CdMg4S3Te2 (space group Imm2) by mBEEF -> volume 27 Å³ per atom
C10H4N2S2 (space group P-1, #2), at 2 GPa by PET-OMAD-S+D3(BJ) (machine-learned potential) -> volume 10 Å³ per atom; vs expt.: C10H4N2S2 (P-1) at ambient pressure: volume 12.78 Å³/atom (173 K, diffraction)
ZrPtS4 (space group P2/m, #10), +2% biaxial strain in the (100) plane by r2SCAN+D3(BJ) -> volume 21 Å³ per atom
Ta2NbMo5 (space group I4/mmm, #139) by GGA-PBEsol -> volume 16 Å³ per atom
Ruddlesden–Popper Sr3Ti2O7 (space group I4/mmm) by MACE-MPA-0 (machine-learned potential) -> volume 13 Å³ per atom; vs expt.: volume 12.92 Å³/atom (diffraction)
RbSc5Te8 (space group C2/m, #12), +2% uniaxial strain along [100] by r²SCAN -> volume 33 Å³ per atom
CdLa2MnO6 (space group R3, #146), R3 order with 71% unlike pairs by GGA-PBEsol -> volume 13 Å³ per atom
InAl3AsSb3 (space group Pmm2, #25) by r²SCAN -> volume 29 Å³ per atom
VPtSe3Te (space group Cm, #8), +3% biaxial strain in the (100) plane by r2SCAN+D3(BJ) -> volume 22 Å³ per atom
PuOs2Ge2 (space group I4/mmm, #139) by MACE-MPA-0 (machine-learned potential) -> volume 18 Å³ per atom
Mo3PtS7Te (space group Pm, #6), -2.4% uniaxial strain along [100] by GFN1-xTB (tight binding) (remark: doubtful: it relaxed to a cell whose proportions differ from the given one's by over 8%) -> volume 18 Å³ per atom
Sc3Cu2Zn (space group P4/mmm, #123) by PET-OMAD-S (machine-learned potential) -> volume 17 Å³ per atom
tetragonal SRO (space group I4/mcm, #140) by SevenNet-l3i5 (machine-learned potential) -> volume 13 Å³ per atom; vs expt.: SrRuO3 (Pnma): volume 12.08 Å³/atom (diffraction)
Pd5AuSn3 (space group P6_3/mcm, #193), at 2.5 GPa by GGA-PBEsol -> volume 17 Å³ per atom
Ir3CuN (space group Pm-3m, #221) by DFT-LDA -> volume 13 Å³ per atom
Y9Al3SO2 (space group P-3m1), -0.75% uniaxial strain along [0001] by GGA-PBEsol -> volume 22 Å³ per atom
W3TaSe8 (space group P-6m2, #187) by rev-vdW-DF2 -> volume 21 Å³ per atom
LuAlCl6 (space group C2, #5) by PET-OMAD-S+D3(BJ) (machine-learned potential) -> volume 24 Å³ per atom
Ba2In3GaO8 (space group P3, #143) by GGA-PBEsol -> volume 18 Å³ per atom
Hf3VCo4 (space group P4/mmm, #123) by MACE-MPA-0 (machine-learned potential) -> volume 15 Å³ per atom
LiAuH2S2 (space group Pm, #6), at 12 GPa by optB86b-vdW -> volume 12 Å³ per atom
Sc2TiZnN (space group P4/mmm, #123) by r²SCAN -> volume 16 Å³ per atom
CuAgZnBr4 (space group P1, #1), P1 order with 50% unlike pairs by PET-OMAD-S (machine-learned potential) -> volume 26 Å³ per atom
MgSiSe3 (space group C2/c, #15) by SevenNet-l3i5 (machine-learned potential) -> volume 24 Å³ per atom